First-principles data

| compound | symmetry | system | functional | VBM depth below vacuum [eV] | expt. |
|---|---|---|---|---|---|
| rhombohedral GaAlPSb | #160 | (11-20)-oriented surface, d_slab = 6.2 Å | GGA-PBE | 4.9 | - |
| rhombohedral ordered Cs0.5Na0.5F | #166 | (11-20)-oriented surface, d_slab = 3.8 Å | GGA-PBEsol | 5.5 | - |
| tetragonal Sc2GaAlN4 | #123 | (110)-oriented surface, d_slab = 4.3 Å | SCAN | 3.8 | - |
| ordered In0.5Ga0.5Te | - | nanosheet | MS2 | 5.5 | - |
| monoclinic MgTiO3 | #12 | (001)-oriented surface, d_slab = 5.9 Å | GGA-PBE | 6.7 | - |
| TiO2-II | Pbcn | (001) surface, 9.8 Å film | r²SCAN | 7.3 | TiO2 (P42/mnm): ionisation energy 7.57 eV (single crystal, (001) face, UPS work function plus XPS valence-band edge) |
| orthorhombic Ta2O5 | #59 | (010)-oriented surface, d_slab = 19.7 Å | PBE0@PBE | 7.2 | - |
| InSb | - | (110)-oriented surface, d_slab = 13.7 Å | LDA | 4.7 | ionisation energy 4.77 eV (single crystal, (110) face, photoelectric threshold) |